1. monoclinic GaAl2N3 [C2/m]: r2SCAN+D3(BJ) calculated energy band gap 3.64 eV [experiment: GaAl2N3 (alloy, P63mc): band gap = 4.87 eV (film, optical transmittance and reflectance)]
2. Hf5N4 [I4/m], (100) surface, 7.1 Å film: GGA-PBEsol calculated energy band gap 0.00 eV
3. MgS [F-43m]: r2SCAN meta-GGA calculated energy band gap 4.14 eV
4. ZrSe2 [Pca21]: HSE06@PBE calculated energy band gap 1.53 eV [experiment: ZrSe2 (P-3m1): band gap = 1.18 eV]
5. PdNiIn3 [P-3m1], (10-10) surface, 11.5 Å film: DFT-LDA calculated energy band gap 0.00 eV
6. monoclinic Ti2Nb3N5(010) surface [C2/m], 8.6 Å thick film: HSE06 hybrid DFT calculated energy band gap 0.00 eV
7. orthorhombic HfAuN(010) surface [Pmmn], 10.1 Å thick film: HSE06 hybrid DFT calculated energy band gap 0.00 eV
8. Ca4Zn2Cd2AsP3 [Pm]: GGA-PBEsol calculated energy band gap 0.79 eV
9. CuAl2AsSe2 [I-4m2]: HSE12 calculated energy band gap 2.18 eV
10. orthorhombic strontium arsenide(010) surface [Immm], 8.9 Å thick film: HSE06 hybrid DFT calculated energy band gap 0.69 eV
11. InGa3Sc2N6 [R3]: LAK calculated energy band gap 2.58 eV
12. monoclinic MoVS3Se [Pm], nanosheet, 1L nanosheet: HSE06+D3(BJ) calculated energy band gap 0.00 eV
13. Ti5Sb [Cmmm]: SCAN+rVV10 calculated energy band gap 0.00 eV
14. hexagonal Ti3Co2Ga3(10-10) surface [P-62m], 22.8 Å thick film: HSE06 hybrid DFT calculated energy band gap 0.00 eV
15. orthorhombic V3PN(110) surface [Cmcm], 11.7 Å thick film: HISS calculated energy band gap 0.00 eV [experiment: bulk V3PN (filled Re3B type, Cmcm): band gap = 0 eV (a metal, no gap)]
16. FeMnCo2Ni8 [P-31m]: HSE12s calculated energy band gap 0.00 eV
17. RhPt2Zn [R-3m], (11-20) surface, 9.6 Å film: vdW-DF-cx calculated energy band gap 0.00 eV
18. Pt2PdIn4, (10-11)-oriented slab, thickness ≈ 7 Å, indices referred to the ordered cell, Al substituted for the outermost In: WC calculated energy band gap 0.00 eV
19. InGaS3 [Cc]: HSE06 hybrid DFT calculated energy band gap 2.53 eV [experiment: InGaS3 (P61): band gap = 2.73 eV (imaging spectroscopic ellipsometry)]
20. orthorhombic Zr2O2TeS [Imma]: HSE06+D3 calculated energy band gap 1.79 eV
21. monoclinic Ba3Sc2Bi4(010) surface [C2/m], 9.9 Å thick film: HSE06 hybrid DFT calculated energy band gap 0.67 eV
22. monoclinic In2Al3PAs4(010) surface [Cm], 6.1 Å thick film: HSE06 hybrid DFT calculated energy band gap 1.04 eV
23. cubic Ta4InSe4S4 [F-43m]: TM calculated energy band gap 0.00 eV
24. monoclinic ScBiO4(001) surface [P2/c], 10.6 Å thick film: HISS calculated energy band gap 2.90 eV